As measured, TiO2 (I41/amd) has a highest zone-centre phonon of 639 cm⁻¹ (anatase, powder, Raman). GFN1-xTB (tight binding) gives anatase (TiO₂) (remark: without LO-TO splitting) a highest-frequency Γ mode without LO–TO splitting of 536 cm⁻¹. PBE gives monoclinic NaOH (biaxial ε∥ = +1.5%, (010) plane) an electron effective mass of 0.48 m_e. SevenNet-0+D3(BJ) (machine-learned potential) gives TiSiO4 in R-3m (remark: without LO-TO splitting) a highest-frequency Γ mode without LO–TO splitting of 1115 cm⁻¹. PBEsol predicts that a nanosheet of Sn₂GeMgO₄ has a lowest Γ-point phonon frequency excluding acoustic modes (imaginary reported as negative) of -76.74 cm⁻¹. PBEsol gives shandite-type Pb₂Rh₃Se₂ (4 GPa) a volume change of -3.639 %. PET-OMat-S (machine-learned potential) predicts that CoNaCs₂F₆ in Fm3̄m, cubic has a K0 of 36 GPa. PBE gives Al₃GaO₆ in R3, rhombohedral (-3% strain applied along the [0001] axis) an E_strained − E_unstrained of 9.875 meV/atom and a σ (uniaxial, tension positive) of -11.27 GPa. PBE+D3(BJ) predicts that Sn2PtS5Se in Cm (+3% biaxial strain in the (100) plane) has a distance from S to its farthest first-shell neighbor of 2.635 Å and a (100) out-of-plane strain of -1.074 %. r2SCAN gives normal spinel Ga₂MnO₄ an electron effective mass of 0.29 m_e. PBE+U predicts that FeAg₂NaO₃ in P4₂/mnm, tetragonal has a maximum site-projected spin moment of 3.080 μB. PBE gives AlScInN₃ in Cm, monoclinic (keeping the InGaAlN₃ lattice) a calculated lowest direct bandgap of 2.221 eV. PBE gives B₂NSb in P3m1, trigonal an a-axis lattice constant of 3.228 Å, a unit-cell parameter c of 5.403 Å, a ρ of 5.362 g/cm3, a mean NN distance of 1.794 Å, a smallest first-neighbour distance of nitrogen of 1.544 Å and a distance from N to its farthest first-shell neighbor of 1.544 Å. PBE+U gives SnTiSr₂O₆ in P4/mmm, tetragonal (2 GPa) (remark: doubtful) a hole effective mass mh* harmonically averaged over directions of 1.157 m_e. PBEsol gives Sn₄S₂TeSe in Pm, monoclinic (1.5 GPa) an a-axis lattice constant of 4.421 Å, a unit-cell parameter b of 4.095 Å, a unit-cell parameter c of 11.24 Å, a ρ of 6.085 g/cm3, a mean NN distance of 2.678 Å and a smallest first-neighbour distance of selenium of 2.774 Å. Experiment gives HfSrO3 (Pnma) a band gap of 6.1 eV (film, spectroscopic ellipsometry). HSE06@PBE gives cubic HfSrO₃ (4 GPa) a calculated lowest direct bandgap of 5.871 eV. vdW-DF-C09 predicts that ZnHgSSe in P3m1, trigonal (biaxial ε∥ = +0.5%, (112̄0) plane) has an atomic volume of 24 A^3/atom. PBEsol+D3(BJ) predicts that Al₃B₅N₈ in Cm, monoclinic (-2% strain applied along the [100] axis) has a hole effective mass mh* harmonically averaged over directions of 0.745 m_e. PBE gives NbTaLi₂O₆ in R3̄, rhombohedral an electron effective mass of 0.62 m_e. PBEsol gives monoclinic Cu₂GeS₃ (biaxial ε∥ = +2%, (001) plane) a distance from S to its farthest first-shell neighbor of 2.362 Å and a (001) out-of-plane strain of -1.404 %. TPSS predicts that Al5PAs3Sb in Imm2 has a calculated energy band gap of 1.2 eV. r2SCAN predicts that Mg2Co2Ir2O9 in P-3c1 has a magnetic moment per atom of 0.1 Bohr magnetons per atom. MS2 gives Mg₂SSe in P3m1, trigonal a hole effective mass mh* harmonically averaged over directions of 0.854 m_e. As measured, LiOH (P4/nmm) has a volume of 9.08 Å³/atom (diffraction). LDA gives LiOH in P4/nmm, tetragonal an atomic volume of 8 A^3/atom. PBE predicts that In₄CN₃ in Pm3̄m, cubic (remark: doubtful: it includes the strain energy of another functional's geometry) has a ΔEf of 0.6 eV per atom.